Simulation summary

PBEsol gives the yttrium manganese iron oxide Y₂MnFeO₆ in Fm-3m a density of states N(E) averaged over approximately EF ± 0.2 eV of 0.269 states/eV per atom, a spin polarisation in the vicinity of the Fermi level of -77.63 % and a highest spin moment of any atom of 3.346 μB. Experimentally, unstrained RbNbO3 (Amm2) has a volume of 13.63 Å³/atom (300 K, diffraction). rev-vdW-DF2 gives perovskite-type rubidium niobate in Amm2 ([001] axis strained uniaxially by -1.2%) a volume of 13.9 Å³ per atom. r2SCAN predicts that a sheet of WNbTe4 (-1% biaxial strain in its plane) has an avg. NN distance rNN of 2.774 Å, a vertical height h between the lowest and highest atoms of 4.280 Å, a shortest Nb–neighbor distance in the first coordination shell of 2.756 Å and a maximum first-shell bond length around niobium of 2.926 Å. PBE gives Sn₂GeSiO₈ in C2 a me* of 0.52 m0. PBEsol predicts that the platinum palladium germanide PtPdGe₂ in P2₁/m ([010] axis strained uniaxially by +3%) has a maximum first-shell bond length around palladium of 2.959 Å and an average lateral strain of -1.163 %. PBEsol predicts that a 2D slab of cadmium iodide (CdI₂) has an E_vac − E_VBM of 6.29 eV. HSE06@PBE gives Ge₂SiN₄ in Imma ((001) plane strained biaxially by -3%, remaining dimensions unchanged) a calculated direct band gap of 3.741 eV. TPSS predicts that Ge₂BiSb₃Te₈ in R3m (remark: doubtful: it includes the strain energy of another functional's geometry) has a formation energy of -0.13 eV atom⁻¹. r2SCAN predicts that intermetallic LiCu₅ in P6/mmm has a density of 6.665 g/cm3, an avg. NN distance rNN of 2.484 Å, a lattice constant a of 4.823 Å, a lattice parameter c of 4.016 Å and an average distance from the Li site to its 18 nearest neighbors of 3.020 Å. r2SCAN predicts that LiFeAlF6 in P321 has a net magnetic moment μ of 0.44 μ_B/atom. Experimentally, NbO2 (I41/a) has a volume of 11.59 Å³/atom (diffraction). TPSS predicts that rutile NbO2 in P42/mnm has a volume of 12.3 Å³ per atom. PBEsol predicts that intermetallic CoFe₂Ni in P4mm has a density of states N(E) averaged over approximately EF ± 0.2 eV of 1.047 states/eV per atom, an average band velocity magnitude at EF of 2.649 10⁵ m/s, a spin polarisation in the vicinity of the Fermi level of -56.93 % and a highest spin moment of any atom of 2.515 μB. In the lab, unstrained Ta2O5 (Amm2) shows a band gap of 4.0 eV (powder, diffuse reflectance). PBEsol predicts that Ta2O5 in Pmmn (-1.5% biaxial strain in the (100) plane) has a calculated direct band gap of 2.632 eV. r2SCAN predicts that LiPbVF6 in P-31c has a net magnetic moment μ of 0.22 μ_B/atom. In experiments on TaC (Fm-3m), the bulk modulus is 330 GPa (298 K, isothermal). r2SCAN predicts that cubic tantalum carbide has a bulk modulus B0 of 340 GPa. PBE predicts that intermetallic CaZn₂ in P6/mmm (+2% equibiaxial strain in (0001)) (remark: doubtful) has an E_strain of 3.396 meV/atom. PBE predicts that stishovite (SiO2) in P42/mnm (remark: doubtful: it includes the strain energy of another functional's geometry) has an E − E(P3221) of 178.1 meV/atom. revPBE predicts that wurtzite magnesium telluride (-0.5% equibiaxial strain in (0001)) has a me* of 0.19 m0. PET-OMat-S (machine-learned potential) predicts that intermetallic PdPt₄Ni₃ in P4mm has a lowest zone-centre optic mode frequency (negative when imaginary) of 84.79 1/cm. PET-MAD-S 1.6 (machine-learned potential) gives Pb₃Sn₂Se₂Te₃ in I4mm a lowest zone-centre optic mode frequency (negative when imaginary) of -89.04 1/cm. PBEsol gives intermetallic FePtCo₆ in Cmcm a calculated energy gap of 0.00 eV. RPBE predicts that intermetallic Ti₂W₅ in Fmmm ([100] axis strained uniaxially by +1%) has a calculated energy gap of 0.00 eV. rSCAN predicts that TiCoSi in Pnma has a density of states N(E) averaged over approximately EF ± 0.4 eV of 0.698 states/eV per atom. HSE06@PBE predicts that MgZn₃S₂Se₂ in P3m1 has a calculated energy gap of 2.85 eV. In the lab, RbAuBr3 (C2/m) shows a volume of 33.93 Å³/atom (diffraction). PBE predicts that the rubidium gold bromide RbAuBr₃ in C2/m has a volume of 36.5 Å³ per atom. PBE predicts that Al₁₀P₈SbAs in Pm has a calculated direct band gap of 0.447 eV. PBEsol gives intermetallic CoCuAl₂ in P3m1 a volume of 13.0 Å³ per atom. PBE gives a 2D slab of ordered WS₀.₅Se₁.₅ a harmonic mean of the directional hole effective masses of 0.449 m0. PBEsol predicts that intermetallic Co₃Pd₄Sn₄ in P3m1 has a density of states N(E) averaged over approximately EF ± 0.4 eV of 0.826 states/eV per atom, a spin polarisation in the vicinity of the Fermi level of -3.44 % and a highest spin moment of any atom of 0.743 μB. PET-MAD-S 1.6+D3(BJ) (machine-learned potential) predicts that the sodium tantalum niobium sulfide Na₂TaNbS₆ in Fm-3m has a formation energy of -1.09 eV atom⁻¹. PBEsol gives SrRu₂GeO₆ in P4/mmm (P = 2 GPa) (remark: doubtful) a net magnetic moment μ of 0.32 μ_B/atom. PBE+D3(BJ) gives WMoS₂Te₂ in P3m1 (+1.5% equibiaxial strain in (0001)) an E_strain of 6.054 meV/atom and an average in-plane stress (tensile positive) of 3.093 GPa.